Formula  Space group  System  lab value  Functional  Remark  Result
SnSiO₄  P312  P312 ordered phase, 12% dissimilar pairs  -  hybrid DFT (HSE06)  -  ρ_calc 3.005 g/cm3; mean NN distance 1.750 Å; a 5.304 Å; cell length c 19.12 Å
Ba3SrZn3Cl14  P31m  -  -  DFT (r2SCAN)  -  ρ_calc 3.665 g/cm3; mean NN distance 2.583 Å; a 8.636 Å; cell length c 8.361 Å; mean radius of the first coordination shell around the chlorine site 2.721 Å
Ca₃Y intermetallic  P4/mmm  -  -  DFT (r2SCAN)  -  ρ_calc 2.149 g/cm3; mean NN distance 3.792 Å; a 3.808 Å; cell length c 11.15 Å; minimum pair distance r_min around Y sites 3.787 Å
HfCr₄In₃ intermetallic  P4/mmm  -  -  DFT (PBEsol)  -  ρ_calc 9.064 g/cm3; mean NN distance 2.782 Å; a 3.224 Å; cell length c 12.88 Å; mean radius of the first coordination shell around the indium site 2.941 Å
Ca₄O₂TeSe  Amm2  -  -  DFT (r2SCAN)  -  ρ_calc 3.635 g/cm3; mean NN distance 2.474 Å; a 6.698 Å; b lattice parameter 3.983 Å; cell length c 13.66 Å; average Ca-site bond length (2 nearest neighbors) 2.259 Å
GeSn₃TeSe₃  Immm  -  -  DFT (r2SCAN)  -  ρ_calc 5.933 g/cm3; mean NN distance 2.864 Å; a 8.535 Å; b lattice parameter 8.602 Å; cell length c 12.10 Å
lead magnesium selenide Pb₂MgSe₃  Immm  -  -  hybrid DFT (HSE06)  -  ρ_calc 7.059 g/cm3; mean NN distance 2.868 Å; a 4.144 Å; b lattice parameter 6.039 Å; cell length c 12.70 Å; average Pb-site bond length (6 nearest neighbors) 3.056 Å
cubic CaZrO₃  -  -  a = 4.02 Å (diffraction); CaZrO3 (perovskite type, Pnma): density 4.621 g/cm³ (X-ray cell volume)  hybrid DFT (HSE06)  -  ρ_calc 4.312 g/cm3; mean NN distance 2.221 Å; a 4.102 Å; average Zr-site bond length (6 nearest neighbors) 2.051 Å
iridium zirconium telluride IrZrTe₄  P2/m  -  -  r2SCAN+rVV10  -  ρ_calc 7.795 g/cm3; mean NN distance 2.736 Å; a 6.279 Å; b lattice parameter 3.896 Å; cell length c 6.920 Å; conventional unit-cell parameter β 92.50 °
cubic Laves phase ZrFe₂  -  -1.5% biaxial strain parallel to (001)  unstrained ZrFe2 (C15 Laves, Fd-3m): density 7614 kg/m³ (polycrystal, X-ray density)  DFT (PBEsol)  -  ρ_calc 8.258 g/cm3; mean NN distance 2.551 Å; shortest center-to-vertex distance in the Fe coordination polyhedron 2.409 Å; maximum distance from Fe to its first-shell neighbors 2.448 Å; ε_⊥ (normal to the (001) plane) 1.616 %
AlNb₂Mo intermetallic  Immm  -  -  DFT (r2SCAN)  -  ρ_calc 7.608 g/cm3; mean NN distance 2.709 Å; a 3.374 Å; b lattice parameter 4.518 Å; cell length c 8.840 Å; average Al-site bond length (14 nearest neighbors) 2.990 Å
YbAu₂ intermetallic  P6/mmm  -  -  DFT (r2SCAN)  -  ρ_calc 14.75 g/cm3; mean NN distance 2.856 Å; a 4.665 Å; cell length c 3.385 Å; average Yb-site bond length (12 nearest neighbors) 3.181 Å
Bi₂Ga₂Te₃S₃  Pm  -  -  HSE06+D3  -  ρ_calc 6.400 g/cm3; mean NN distance 2.634 Å; a 6.969 Å; b lattice parameter 3.905 Å; cell length c 9.989 Å; conventional unit-cell parameter β 98.44 °
TiW₄ intermetallic  I4/m  -  -  DFT (r2SCAN)  -  ρ_calc 16.43 g/cm3; mean NN distance 2.727 Å; a 7.084 Å; cell length c 3.155 Å; average W-site bond length (8 nearest neighbors) 2.735 Å
barium carbide BaC₂  C2/m  -  BaC2 (tetragonal, I4/mmm): density 3.895 g/cm³ (X-ray)  DFT (PBEsol)  -  ρ_calc 3.938 g/cm3; mean NN distance 1.820 Å; a 6.691 Å; b lattice parameter 6.006 Å; cell length c 4.352 Å; conventional unit-cell parameter β 128.9 °
NaAgBaCoV₂O₈  P3m1  -  -  DFT (r2SCAN)  -  ρ_calc 4.928 g/cm3; mean NN distance 1.894 Å; a 5.587 Å; cell length c 6.944 Å; average Co-site bond length (6 nearest neighbors) 2.028 Å
AgCu4NiBi2  Pm  -  -  DFT (r2SCAN)  -  ρ_calc 10.53 g/cm3; mean NN distance 2.521 Å; a 5.308 Å; b lattice parameter 3.990 Å; cell length c 6.350 Å; conventional unit-cell parameter β 100.3 °
YScZr₆Cu₄ intermetallic  Amm2  -  -  DFT (r2SCAN)  -  ρ_calc 6.519 g/cm3; mean NN distance 2.848 Å
sodium barium lead telluride Na₂BaPb₂Te₄  C2/m  -  -  DFT (PBEsol)  -  ρ_calc 5.759 g/cm3; mean NN distance 3.081 Å; a 18.57 Å; b lattice parameter 4.530 Å; cell length c 8.353 Å; conventional unit-cell parameter β 114.6 °
C₅₀H₅₆F₄N₄O₂  P1̄  -  -  rVV10  -  ρ_calc 1.333 g/cm3; mean NN distance 1.158 Å; a 6.915 Å; b lattice parameter 7.574 Å; cell length c 20.48 Å; average O-site bond length (2 nearest neighbors) 1.391 Å
Y₆Au₄AlGa intermetallic  Cmmm  -  -  DFT (r2SCAN)  -  ρ_calc 8.486 g/cm3; mean NN distance 3.082 Å
NbMo₄Co intermetallic  F4̄3m  -  -  DFT (PBEsol)  not the ground state; doubtful  ρ_calc 9.339 g/cm3
TaRe3S4Te4  Pm  -  -  r2SCAN+D3(BJ)  -  ρ_calc 8.745 g/cm3; mean NN distance 2.495 Å; a 5.854 Å; b lattice parameter 3.276 Å; cell length c 13.65 Å; conventional unit-cell parameter β 91.94 °
barium strontium titanium sulfide BaSrTiS₄  I4mm  -  -  hybrid DFT (HSE06)  -  ρ_calc 3.909 g/cm3; mean NN distance 2.579 Å; a 4.713 Å; cell length c 15.34 Å; average Ti-site bond length (6 nearest neighbors) 2.393 Å